Computed values

compound; symmetry; case; functional; remark; result; expt.
TlAgS; P4/nmm; -; MS2; -; cell volume per atom 23.1 Å^3/atom; -
Pd2AuSn; Fm-3m; -; r²SCAN; -; density of electronic states g(E) within roughly 0.4 eV on either side of the Fermi level 0.382 states/eV per atom; -
full-Heusler MnCo2Sn; -; -; LDA; doubtful: it includes the strain energy of another functional's geometry; ΔEf -0.01 eV/atom; formation enthalpy -62.41 kJ/mol (powder, 298 K, high-temperature direct synthesis calorimetry)
GdErB3C2; Amm2; 1/1 SL; SevenNet-0 (machine-learned potential); -; max. Γ phonon freq. (computed cell) 1514 cm^-1; -